First-principles data

| crystal | symmetry | method | remark | result | expt. |
|---|---|---|---|---|---|
| IrGe | Pnma | HSEsol | - | lattice parameter a 5.565 Å; unit-cell parameter b 3.443 Å; unit-cell parameter c 6.290 Å | a = 5.605, b = 3.484, c = 6.296 Å (orthorhombic MnP-type, Pnma setting, single crystal X-ray diffraction, on the paper's own axes) |
| half-Heusler CoHfSb | - | AM05 | - | lattice parameter a 5.984 Å | a = 6.038 Å |
| tetragonal strontium copper oxychloride (Sr₂CuO₂Cl₂) | I4/mmm | r2SCAN+D4 | - | lattice parameter a 3.952 Å; unit-cell parameter c 15.658 Å | a = 3.972, c = 15.613 Å (K2NiF4-type body-centred tetragonal, 300 K, neutron diffraction) |
| body-centered cubic sodium | - | r2SCAN0 | - | lattice parameter a 4.234 Å | a = 4.291 Å (bcc, 293 K) |
| layered perovskite distrontium ruthenate | I4/mmm | RPBE | - | lattice parameter a 3.925 Å; unit-cell parameter c 13.012 Å | a = 3.87, c = 12.74 Å (K2NiF4 type) |
| omeiite (OsAs2) | Pnnm | PBE0 | - | lattice parameter a 5.404 Å; unit-cell parameter b 6.191 Å; unit-cell parameter c 3.008 Å | a = 5.406, b = 6.175, c = 2.994 Å (298 K, diffraction, on the paper's own axes) |
| orthorhombic Cs₄GeP₄Se₁₂ | Pca2₁ | HSE06+D3 | - | lattice parameter a 14.113 Å; unit-cell parameter b 7.472 Å; unit-cell parameter c 24.218 Å | a = 14.327, b = 7.62, c = 24.63 Å (293 K, diffraction, on the paper's own axes) |
| otavite (CdCO3) | R-3c | r2SCAN | - | lattice parameter a 4.944 Å; unit-cell parameter c 16.293 Å | a = 4.921, c = 16.297 Å (powder XRD) |
| polydymite (trinickel tetrasulfide) | - | revTPSS | - | lattice parameter a 9.372 Å | a = 9.48 Å |
| cubic boron phosphide | - | BEEF-vdW | - | lattice parameter a 4.548 Å | a = 4.54 Å (zincblende, 298 K) |
| 1T-tin diselenide | - | revPBE | it relaxed far from the starting structure | lattice parameter a 3.901 Å; unit-cell parameter c 9.191 Å | a = 3.811 Å (CdI2 type (C6)) |
| zircon-type LuVO4 | I41/amd | revPBE | - | lattice parameter a 7.150 Å; unit-cell parameter c 6.295 Å | a = 7.024, c = 6.229 Å (zircon-type, single crystal, 296 K, single-crystal X-ray diffraction) |